First-principles data

Within rSCAN, LiCaP (#189) (biaxially strained by -1% in the (0001) plane) is found to have a calculated lowest direct bandgap of 1.720 eV.

NiIrGe (P4/nmm) was studied in PBEsol, where its mass density equals 13.72 g/cm³, its average nearest-neighbor distance ⟨d_NN⟩ equals 2.391 Å, its lattice constant a equals 3.586 Å, its cell length c equals 6.091 Å and its average of the 12 shortest interatomic distances from the Ni site equals 2.562 Å.

InAlPSb (#156) was studied in PBE+D3(BJ), where its lowest zone-center optical phonon frequency (negative if imaginary) equals 43.86 cm-1.

In2AlGaO6 (#146) (biaxially strained by +0.8% in the (0001) plane) was studied in PBEsol, where its atomic volume equals 11.0 Å³ per atom.

ordered InSb0.4As0.6 (#5) was studied in PBEsol, where its formation enthalpy equals -0.14 eV atom⁻¹.

Within PBE, TaNb6N7 (#187) (+2.4% equibiaxial strain in (0001), other strain components zero) is found to have an average nearest-neighbor distance ⟨d_NN⟩ of 2.265 Å, a shortest Nb–neighbor distance in the first coordination shell of 2.265 Å and a first-shell Nb bond distance (max.) of 2.276 Å.

Within r2SCAN, delafossite CuInO2 (R-3m) (+1.5% biaxial strain in the (0001) plane) is found to have a total energy per atom referenced to zero strain of 3.836 meV per atom and a mean in-plane stress σ_∥ (positive = tensile) of 2.914 GPa.

Within SevenNet-0 (machine-learned potential), CuZn3Sn2 (#25) (remark: doubtful: it relaxed to a cell whose proportions differ from the given one's by over 8%) is found to have an atomic volume of 19.5 Å³ per atom.

Zr4CoAg (#97) was studied in MACE-MPA-0 (machine-learned potential), where its atomic volume equals 20.0 Å³ per atom.

Within r2SCAN, FePtB2 (Amm2) (on the lattice of FeNiB2) is found to have a DOS within ~0.2 eV of E_F of 0.258 states/eV per atom, a mean carrier speed at the Fermi energy of 5.041 10⁵ m/s, a DOS spin polarization near E_F of 6.79 % and a highest spin moment of any atom of 1.360 μB.

TiS2 (#164) was studied in PBE+D3(BJ), where its electronic DOS g(E_F) equals 0.174 states/eV per atom and its mean carrier speed at the Fermi energy equals 3.070 10⁵ m/s.

When CrTe (P63/mmc) is measured, the volume is 21.31 Å³/atom (diffraction). Within PBE, NiAs-type CrTe (P63/mmc) (remark: not the ground state) is found to have an atomic volume of 22.2 Å³ per atom.